Formula	Symmetry	Case	Functional	Computed band-gap energy [eV]	lab value
TiMoNiAl₅	No. 25	-	r2SCAN-L	0.0	-
LiNbO3-type magnesium titanate	No. 161	ε = +2.25% along [11̄00], all other strain components zero	DD-RSH-CAM	6.6	unstrained MgTiO3 (R-3): band gap = 3.7 eV (298 K)
rorisite (CaFCl)	-	biaxially strained by +2.4% in the (001) plane	HSE06	7.3	-
NaH₂I	No. 11	-	rev-vdW-DF2	4.3	-
MgY₅Mn₃Ni₃	No. 44	in the MgSc₅Mn₃Ni₃ lattice	HISS	0.0	-
Ga2AlN2Sb	P63mc	-	HSE06+D3(BJ)	0.0	-
Co₂NiGa	No. 123	spin spiral, turn angle 90°	LDA	0.0	-
Be₅STe₄	No. 44	-	HSE06	2.3	-
C₉H₉ClO₃	No. 4	P = 1.5 GPa	RS-DDH	5.7	-
PtTe	No. 166	[112̄0], [11̄00] shear strain component = +1.5%	TASK	0.0	unstrained PtTe (R-3m): band gap = 0 eV (a metal, no gap)
C₇H₁₀NO₅P	No. 2	P = 2 GPa	M06-SX	4.7	-
sinoite (disilicon dinitride oxide)	-	[100], [001] shear strain component = +2.4%	HSE06	6.6	-
Zr6C	P-31m	-	HSE06	0.0	-
Cd₃STe₂	No. 44	(001) biaxial strain, ε_∥ = -3%, ε_⊥ = 0	HSE06	1.3	-
MnCr₂TiSe₆	No. 146	-	MS0	0.6	-
orthorhombic antimony selenide	No. 62	-	r2SCAN+D4	1.2	band gap = 1.2 eV (300 K)